Calculated properties

r2SCAN predicts that HfNb3Fe8 (space group P3m1) has a volume of 13.9 Å3/atom.
r²SCAN+U+rVV10 gives the thallium molybdenum bromide Tl₂MoBr₆ (space group I4/m, tetragonal) a volume of 30.2 Å3/atom.
r2SCAN predicts that MgNbIrZn (space group F-43m) has a volume of 15.6 Å3/atom.
r2SCAN gives intermetallic CaPd₂Al₂ (space group P4/nmm, tetragonal) a volume of 18.9 Å3/atom.
r²SCAN+U+rVV10 gives the rubidium sodium manganese bromide Rb₃Na₃MnBr₈ (space group R-3m, rhombohedral) a volume of 33.0 Å3/atom.
r2SCAN predicts that intermetallic Sc₃HfNi₈ (space group R3m, rhombohedral) has a volume of 13.4 Å3/atom.
r²SCAN+rVV10 gives the indium neptunium bromide In₂NpBr₆ (space group P2₁/c, monoclinic) a volume of 34.0 Å3/atom.
r2SCAN gives intermetallic Sc₄Pd₂AgGa (space group R-3m, rhombohedral) a volume of 18.6 Å3/atom.
r2SCAN predicts that intermetallic NbCo₄Rh (space group F-43m, cubic) has a volume of 12.4 Å3/atom.
r2SCAN gives LaCoCuP2 (space group I-4m2) a volume of 16.7 Å3/atom.
r2SCAN gives Ba₂Bi₂CuMgF₁₄ (space group C2/c, monoclinic) a volume of 15.2 Å3/atom.
r2SCAN gives LiIn(CO3)2 (space group R-3) a volume of 9.9 Å3/atom.
r2SCAN predicts that intermetallic Y₄RhCu₂Zn (space group R-3m, rhombohedral) has a volume of 21.0 Å3/atom.
r²SCAN+U predicts that Ba2PtPuO6 (space group C2/m) has a volume of 16.6 Å3/atom.
r²SCAN+rVV10 gives InNp2Cl8 (space group C2/m) a volume of 25.2 Å3/atom.
r2SCAN gives intermetallic La₄NiSn (space group P2₁/m, monoclinic) a volume of 31.0 Å3/atom.
r2SCAN predicts that AgCrHfS4 (space group P2) has a volume of 20.5 Å3/atom.
r2SCAN gives intermetallic PdPt₃In (space group Pnma, orthorhombic) a volume of 15.9 Å3/atom.
r2SCAN predicts that the platinum copper germanide Pt₂CuGe (space group P4/mmm, tetragonal) has a volume of 14.2 Å3/atom.
r2SCAN gives Ta₄ZnC₂P (space group P-6m2, hexagonal) a volume of 13.9 Å3/atom.
r²SCAN+rVV10 gives Ac₂SeCl₂ (space group R-3m, rhombohedral) a volume of 31.4 Å3/atom.
r2SCAN gives intermetallic CaLa₆Rh₄ (space group P1, triclinic) a volume of 28.3 Å3/atom.
r2SCAN predicts that intermetallic RhCu₆Au (space group P4/mmm, tetragonal) has a volume of 12.6 Å3/atom.
r2SCAN predicts that the potassium scandium technetium oxide K₃Sc₃TcO₈ (space group R-3m, rhombohedral) has a volume of 14.3 Å3/atom.
r²SCAN+rVV10 predicts that the strontium magnesium antimonide SrMg₅Sb₄ (space group P-3m1, trigonal) has a volume of 27.9 Å3/atom.
Measurements on C3H8O6P2Zn (P21/c) find a volume of 9.81 Å³/atom (100 K, diffraction). r²SCAN+rVV10 predicts that C₃H₈O₆P₂Zn (space group P2₁/c, monoclinic) has a volume of 9.5 Å3/atom.
r2SCAN predicts that intermetallic ScFe₆Zn₆ (space group Immm, orthorhombic) has a volume of 13.8 Å3/atom.
r2SCAN gives Pr2Ni2Sn (space group Immm) a volume of 21.8 Å3/atom.
r2SCAN gives Ti₂MnFeRh₂Al₂ (space group P-4m2, tetragonal) a volume of 13.3 Å3/atom.
r2SCAN predicts that Sr2MgZrS5 (space group Cmc21) has a volume of 23.7 Å3/atom.
In experiments on C12H6N2S3 (P-1), the volume is 12.46 Å³/atom (150 K, diffraction). r²SCAN+rVV10 predicts that C₁₂H₆N₂S₃ (space group P-1, triclinic) has a volume of 12.0 Å3/atom.
r2SCAN gives the yttrium zirconium nickel boride YZrNi₈B₂ (space group P6/mmm, hexagonal) a volume of 11.8 Å3/atom.